Simulation summary

crystal  space group  system  expt.  functional  remark  result
ordered Sn$_{0.5}$Ge$_{1.5}$O$_{3}$  R3  -  -  DFT-LDA  -  volume 13.7 Å³ per atom
ordered Cs$_{0.5}$Rb$_{0.5}$BiS$_{2}$  C2  -  -  r2SCAN+rVV10  -  calculated band gap 2.09 eV
BaLuO$_{6}$Br  P312  at 6 GPa  -  DFT-LDA  -  calculated band gap 1.03 eV
ZrMoSi$_{6}$  P4/mmm  -  -  HSE06 hybrid DFT  -  formation energy 0.09 eV per atom
IrCu$_{2}$Ga  P4/mmm  -  -  DFT (PBEsol)  -  bulk modulus 206 GPa
B3 zinc oxide  -  -  ZnO (P63mc): highest zone-centre phonon 552 cm⁻¹ (the silent B1 mode, at 10 K, by inelastic neutron scattering, on a single crystal)  PET-OMAD-S (machine-learned potential)  without LO-TO splitting  highest zone-center phonon frequency 380 cm⁻¹
MgSc$_{2}$Rh  P4mm  at 6 GPa  -  CHGNet 0.3.0 (machine-learned potential)  without LO-TO splitting  highest zone-center phonon frequency 216 cm⁻¹
LaZnSi  P6$_{3}$/mmc  -  -  r2SCAN meta-GGA  -  density of states within about 0.2 eV of the Fermi level 0.635 states/eV per atom; shear modulus (Hill average) 62.13 GPa; Young's modulus (Hill average) 148.5 GPa; elastic constant C11 180.0 GPa; elastic constant C12 40.96 GPa; elastic constant C13 41.75 GPa
Cr$_{3}$WSi$_{8}$  C222  -  -  HSE06 hybrid DFT  doubtful: the cell and its end members may not have kept one structure  energy of mixing from CrSi2 and WSi2 in the Fddd structure 18.57 meV/atom
ordered Sr$_{0.5}$Ca$_{0.5}$MoO$_{4}$  I$\bar{4}$  -  -  DFT (PBEsol)  -  shear modulus (Hill average) 34.63 GPa; Young's modulus (Hill average) 90.26 GPa; highest zone-centre vibration of the computed cell 880.7 cm⁻¹; energy of mixing from CaMoO4 and SrMoO4 in the I41/a structure 7.353 meV/atom; Poisson's ratio (Hill average) 0.303; longitudinal speed of sound in a polycrystal 5.191 km/s
ZrCu$_{2}$Ga  Fm$\bar{3}$m  -  -  PET-OMAD-S (machine-learned potential)  without LO-TO splitting  highest zone-center phonon frequency 211 cm⁻¹
MoVB$_{4}$  P6/mmm  -  -  r2SCAN meta-GGA  -  resistivity times mean free path, ρλ (along c) 5.884 10⁻¹⁶ Ω m²
MgZn3Se3Te  Amm2  +3% biaxial strain in the (001) plane  -  HSE06 hybrid DFT  -  calculated band gap 2.15 eV
Na3OI  Pm-3m  -  -  HSE06 hybrid DFT  -  calculated smallest direct gap 3.443 eV
CoAg$_{3}$Zn$_{4}$  P4/mmm  -  -  HISS+SOC  -  calculated band gap 0.00 eV
ordered In$_{2.5}$Ga$_{0.5}$P$_{2}$Bi  P3m1  -  -  PET-MAD-S 1.6 (machine-learned potential)  without LO-TO splitting  highest zone-center phonon frequency 342 cm⁻¹
SrPtPdGa2  I-4m2  -  -  PET-OMAD-S (machine-learned potential)  doubtful: it relaxed to a cell whose proportions differ from the given one's by over 8%  elastic constant C11 97.58 GPa; elastic constant C12 31.05 GPa; elastic constant C13 76.00 GPa; elastic constant C33 100.6 GPa; elastic constant C44 35.21 GPa
CsLi$_{2}$ScBr$_{6}$  R$\bar{3}$  -  -  PET-MAD-S 1.6 (machine-learned potential)  -  volume 34.2 Å³ per atom
ordered In$_{0.5}$Ga$_{0.25}$Al$_{0.25}$Sb$_{0.75}$As$_{0.25}$  P1  +2% biaxial strain in the (001) plane  -  DFT (PBEsol)  -  lowest optical phonon at the zone centre (negative if imaginary) 47.29 cm⁻¹
ordered Mg$_{0.25}$Zn$_{0.75}$Se$_{0.5}$Te$_{0.5}$  P3m1  at 6 GPa  -  r2SCAN0  -  calculated smallest direct gap 2.925 eV
rock-salt magnesium selenide  Fm$\bar{3}$m  +3.6% uniaxial strain along [001]  unstrained MgSe (zincblende, F-43m): band gap 4.0 eV  HSE06 hybrid DFT  -  calculated band gap 2.42 eV
ordered ZnS$_{0.25}$Te$_{0.75}$  R3m  -  -  PET-OMat-S (machine-learned potential)  -  volume 27.2 Å³ per atom
silver aluminum sulfide  P3m1  -  AgAlS2 (chalcopyrite, I-42d): refractive index 2.3  HSE06+BSE  -  refractive index at 589 nm with excitons 2.979
A15 V3Ir  Pm-3n  +3% uniaxial strain along [001]  unstrained V3Ir (Pm-3n): volume 13.70 Å³/atom (diffraction)  DFT (PBEsol)  -  volume 13.4 Å³ per atom
ordered TiIn$_{0.2}$Al$_{0.8}$  P4/mmm  -  -  DFT (PBEsol)  -  volume 16.3 Å³ per atom
TaAlW$_{6}$  P4/mmm  -  -  MACE-MPA-0 (machine-learned potential)  -  volume 16.1 Å³ per atom
Mo$_{2}$Ru$_{4}$AgAl  R$\bar{3}$m  -2.4% uniaxial strain along [0001]  -  DFT (PBEsol)  -  lowest optical phonon at the zone centre (negative if imaginary) 113.8 cm⁻¹
SrGeAs$_{2}$O$_{8}$  C2/m  -  -  PBEsol+U  doubtful  hole mass (harmonic mean over directions) 2.048 m_e
Hf$_{3}$MoAl$_{2}$  P$\bar{3}$m1  -  -  DFT (PBEsol)  -  bulk modulus 142 GPa
CoPdNi$_{4}$  Cmmm  +2.25% biaxial strain in the (001) plane  -  r2SCAN+rVV10  -  calculated band gap 0.00 eV
ilmenite-type ZnSnO3  R-3  -  band gap 3.7 eV (powder, optical absorption)  DD-r2SCANH  -  calculated smallest direct gap 4.448 eV
AlB$_{7}$P$_{8}$  P3m1  -  -  PET-OMat-S (machine-learned potential)  -  mean lattice thermal conductivity at 300 K 106.1 W/(m K); lattice thermal conductivity across the c axis at 300 K 108.7 W/(m K); lattice thermal conductivity along the c axis at 300 K 100.8 W/(m K); mean lattice thermal conductivity at 300 K with a single isotope of each element 108.4 W/(m K)